Simulation summary

jalpaite Ag₃CuS₂ / DFT (PBE) / unit cell dimension a: 8.905 Å / lattice parameter c: 11.651 Å [lab value: a = 8.633, c = 11.743 Å (jalpaite)]
Heusler Co₂TiAl / hybrid DFT (HSE06) (remark: in its own antiferromagnetic order) / magnetic moment: 0.00 μB per atom [lab value: saturation moment per atom 0.185 μB]
NaSmP₂S₆ [P2₁/c], r2SCAN-optimized structure / hybrid DFT (HSE06) (remark: 4f levels left out) / theoretical band gap: 3.79 eV
stibnite Sb2S3 [Pnma] / DFT (PBEsol) / unit cell dimension a: 11.289 Å / b lattice parameter: 3.830 Å / lattice parameter c: 10.924 Å [lab value: a = 11.311, b = 3.839, c = 11.223 Å (diffraction, on the paper's own axes)]
La4FeSb2S10 [Pbcm], on the r2SCAN structure / hybrid DFT (HSE06) / theoretical minimum direct energy gap: 2.02 eV
orthorhombic cesium lead tribromide / revTPSS / aggregate shear modulus: 6.72 GPa / polycrystalline elastic modulus E: 17.8 GPa / effective isotropic Poisson ratio: 0.325 / elastic tensor component C11: 27.3 GPa / elastic tensor component C12: 9.5 GPa / elastic tensor component C13: 15.9 GPa [lab value: Young's modulus 15.8 GPa]
B1 lanthanum monoselenide / r²SCAN+rVV10 / mean atomic volume: 28.1 Å³ per atom [lab value: volume 27.65 Å³/atom (diffraction)]
BaLa₂ZnO₅ [I4/mcm] / HSEsol / electronic dielectric constant: 4.22
Tl₄Nb₂S₁₁ [P-1] / hybrid DFT (HSE06) / unit cell dimension a: 8.209 Å / b lattice parameter: 9.205 Å / lattice parameter c: 13.313 Å / lattice angle α: 71.96 ° / β: 88.64 ° / γ: 84.24 °
pyrite-type ruthenium oxide / vdW-DF2 / K0: 239 GPa [lab value: bulk modulus 399 GPa (cubic Pa-3)]
LuCo3 [R-3m] / DFT (r2SCAN) / magnetic moment: 1.06 μB per atom
Li₂In₂GeS₆ [Cc], r2SCAN-optimized structure / CAM-B3LYP / theoretical minimum direct energy gap: 5.88 eV [lab value: band gap 3.45 eV]